At the r2SCAN+D4 level, a (110) slab of hieratite (K<sub>2</sub>SiF<sub>6</sub>) (8.6 Å film) shows an ionization potential of 8.74 eV.
According to DFT (PBE), TiNb<sub>2</sub>CN<sub>2</sub> (P-3m1) has a formation energy of -1.13 eV/atom.
At the DFT (PBEsol) level, the (10-10) surface of CsC8 (P6/mmm) (17.2 Å film) shows a work function of 2.86 eV.
At the DFT (PBE) level, Ge<sub>2</sub>STe (11-20) (R3m) (6.0 Å film) shows a calculated smallest direct gap of 0.684 eV.
According to MACE-MPA-0 (machine-learned potential), zirconium at the yttrium position in yttrium scandium aluminum nitride (YSc<sub>2</sub>AlN<sub>4</sub>) (P2/m) (1 in 4) has a substitution energy of -0.86 eV.
According to GFN1-xTB (tight binding), a neutral germanium vacancy (next to 1 C) in Ge<sub>3</sub>C (P6<sub>3</sub>mc) (32-atom cell) has a density of states within about 0.4 eV of the Fermi level of 0.160 states/eV per atom.
Experiment gives Ba2YNbO6 (Fm-3m) a volume of 14.99 Å³/atom (diffraction). According to MACE-MPA-0 (machine-learned potential), Ba2YNbO6 (Fm-3m) has a volume of 15.7 Å³/atom.
In experiments on CdSiAs2 (I-42d), the formation enthalpy is -74.5 kJ/mol, or -0.193 eV/atom. At the DFT (PBE) level, chalcopyrite CdSiAs<sub>2</sub> (remark: doubtful: it includes the strain energy of another functional's geometry) shows a formation energy of -0.12 eV/atom.